Simulation summary

1. Cs$_4$ZrTe$_3$Se (P2$_1$/m, no. 11): r2SCAN+rVV10 volume 44.7 Å³/atom
2. SnGe$_2$O$_6$ (P$\bar{3}$1m, no. 162): r2SCAN electronic permittivity by r2SCAN 4.07
3. ordered K$_{0.2}$Na$_{0.8}$Cl (I4/m, no. 87): r2SCAN energy of formation -2.10 eV/atom
4. Na4RhH4 (I4/m): r2SCAN+rVV10 least plasma energy over polarisations 2.47 eV, share of sunlight that a flat surface absorbs 60 %, plasmonic quality −ε1/ε2 at 633 nm 0.00, reflectance at 633 nm 36 %, transmittance of daylight through a film 10 nm thick 88 %, contrast of the reflectance between polarisations at 633 nm 77 points
5. Li$_2$S (Fm$\bar{3}$m, no. 225): LDA volume 14.4 Å³/atom; vs measured: volume = 15.62 Å³/atom (diffraction)
6. KMo2TcTe3 (P21/m): r2SCAN+rVV10 (remark: the magnetic order is undecided) largest atomic moment 0.06 μB, magnetisation 0.01 T, size of the spin polarisation at Fermi level 16 %, lead of parallel spins over the best other order 0.0 meV per magnetic atom
7. AgAl (P213), compare: mixture: RPBE volume in RPBE 17.59 Å³ per atom, formation energy in RPBE -0.006 eV per atom; vs measured: AgAl (R-3m): volume = 17.18 Å³/atom (diffraction)
8. BaAuSn$_3$ (P4/nmm, no. 129): r2SCAN density 7.92 g/cm³, energy above competing phases 39 meV/atom, cohesive energy 3.57 eV/atom, states at Fermi level 0.31 per eV per atom